DFT results

Task: estimate the DFT (PBEsol) result for body-centered tetragonal ZnO.
Answer: atomic volume 12 A^3/atom
Experimentally, ZnO (P63mc) has a volume of 11.80 Å³/atom (diffraction).